Computed values

Task: estimate the LDA result for Ga₃InP₂As₂ [P3m1] (at a pressure of 2 GPa).
Answer: lowest optical phonon frequency at Γ (imaginary shown as negative) 44.46 1/cm

Q: What does r2SCAN give for Sn₂CdPbSe₄ [C2/m] (remark: without LO-TO splitting)?
A: The highest Γ-point phonon frequency is 153 1/cm.

Q: What does r2SCAN give for Zn₄BeS₄Te [R3m]?
A: The lowest optical phonon frequency at Γ (imaginary shown as negative) is 38.10 1/cm.

Task: estimate the PBEsol result for SnHgAgCuSe₂Te₂ [C2] (+0.8% biaxial strain parallel to (010)).
Answer: lowest optical phonon frequency at Γ (imaginary shown as negative) 23.99 1/cm

Q: What does r²SCANh give for AuFeF₆ [R3̄]?
A: The magnetization M is 0.4 μB per atom.

Task: estimate the PET-MAD-S 1.6 (machine-learned potential) result for PbS₂ [Pnnm] (remark: without LO-TO splitting).
Answer: highest Γ-point phonon frequency 488 1/cm

Task: estimate the PBEsol result for ZnMg3SeTe2S [Pm].
Answer: enthalpy of formation -0.9 eV/atom

Task: estimate the r2SCAN result for PdNiGe [P4/nmm] (+1% uniaxial strain along [001]).
Answer: mean transverse normal strain -0.348 %

Task: estimate the PBEsol result for Sn₃AlV₄Ta₄ [P2/m].
Answer: polycrystalline P-wave velocity 5.087 km s⁻¹, aggregate shear-wave velocity VS 2.690 km s⁻¹ and Debye temperature derived from elastic moduli 351.2 K

Task: estimate the HISS result for Pt₅Mn [Cmmm] (-2% biaxial strain parallel to (010)).
Answer: volume 15 Å³/atom

Q: What does PBEsol give for AlWO₄ [C2/m] (+2% equibiaxial strain in (001), other strain components zero) (remark: doubtful: two programs disagree under PBEsol)?
A: The strain energy is 14.07 meV atom⁻¹.

Task: estimate the PBEsol result for Y2CuAu [Fm-3m].
Answer: volume 21 Å³/atom

Q: What does r2SCAN give for AlCuAg [P3̄m1]?
A: The volume is 14 Å³/atom.

Q: What does HSE06 give for In₂ScYN₄ [Pmm2] (uniaxially strained by -3% along [001])?
A: The calculated energy band gap is 2.6 eV.

Task: estimate the MS-PBEl result for RuZr₃ [Immm].
Answer: electronic density of states near the Fermi level (within about 0.2 eV) 0.965 states/eV per atom and average band velocity magnitude at EF 3.415 10⁵ m/s

Task: estimate the PBEsol result for AuZr₆P₂ [P6̄2m].
Answer: enthalpy of formation -0.9 eV/atom

Q: What does r²SCAN+rVV10 give for SnWTa₂Se₈ [P3m1]?
A: The ρ is 7.905 g/cm^3, the mean distance to the closest neighbouring atom is 2.612 Å, the unit-cell edge length a is 3.482 Å, the cell parameter along the c axis is 25.93 Å and the avg. NN distance at the Sn site (6 neighbors) is 2.674 Å.

Q: What does PBEsol give for Li₂Na₂SSe [P4mm]?
A: The total (electronic + ionic) dielectric constant is 10.

Q: What does PBEsol give for Al₂GaInN₄ [C2/m]?
A: The volume is 10 Å³/atom.

Experimentally, GeSe2 (amorphous) has an optical gap of 2.18 eV (298 K, Tauc gap).
Task: estimate the SCAN result for GeSe2 [P3121].
Answer: calculated energy band gap 1.5 eV

Task: estimate the SevenNet-0 (machine-learned potential) result for Cd₄MgO₅ [I4/m] (+2% equibiaxial strain in (100), other strain components zero).
Answer: lowest optical phonon frequency at Γ (imaginary shown as negative) -99.99 1/cm

In experiments on WB (Cmcm), a = 3.135, b = 8.454, c = 3.066 Å (on the paper's own axes). In experiments on unstrained WB (β, Cmcm), the density is 16 g/cm³.
Task: estimate the r2SCAN result for β-WB [Cmcm] (-1.2% uniaxial strain along [010]).
Answer: unit-cell edge length a 3.175 Å, unit-cell parameter b 8.356 Å, cell parameter along the c axis 3.106 Å, ρ 15.69 g/cm^3, mean distance to the closest neighbouring atom 2.096 Å and shortest B–neighbor distance in the first coordination shell 1.866 Å

Q: What does LDA give for Si2S [Cmcm] (at 2 GPa)?
A: The calculated energy band gap is 0.0 eV.

Q: What does PBEsol give for Sr₄Sb₂O [I4mm] (ε = +2% along [001], all other strain components zero) (remark: doubtful)?
A: The average electronic part of the relative permittivity is 8.631 and the directionally averaged long-wavelength refractive index is 2.938.

Q: What does r²SCAN+SOC give for Bi₂AgK₂Rb₃ [R3̄m] (remark: doubtful: the gap is so narrow that the bands may be inverted)?
A: The electron effective mass is 0.13 m0.

Q: What does optB88-vdW give for Li₅KH₄At₂ [C222]?
A: The enthalpy of formation is -0.7 eV/atom.

Task: estimate the r2SCAN result for AlB₄N₅ [I4̄m2] (-2.25% equibiaxial strain in (001), other strain components zero).
Answer: total (electronic + ionic) dielectric constant 8

Q: What does r2SCAN give for RbCsMgBr2Cl2 [I4mm]?
A: The ρ is 3.470 g/cm^3, the mean distance to the closest neighbouring atom is 2.862 Å, the unit-cell edge length a is 5.105 Å, the cell parameter along the c axis is 17.39 Å, the ⟨dNN⟩ for Cl is 2.553 Å and the ⟨dNN⟩ for Br is 2.679 Å.

Q: What does r2SCAN give for Li2Ba2BiAs [P-6m2]?
A: The directional harmonic mean hole mass ⟨1/mh*⟩⁻¹ is 0.271 m0.

Task: estimate the GW (G0W0 from r²SCAN) result for ZrGe2O6 [P-31m].
Answer: calculated lowest direct band-gap energy E_dir 5.829 eV

Q: What does vdW-DF3-opt2 give for Mg₂Sr₃BaP₄ [Cm]?
A: The enthalpy of formation is -1.1 eV/atom.

Task: estimate the PBEsol result for HfTi5Mo2Ga4 [C2/m] (+2.4% biaxial strain in the (001) plane).
Answer: volume 16 Å³/atom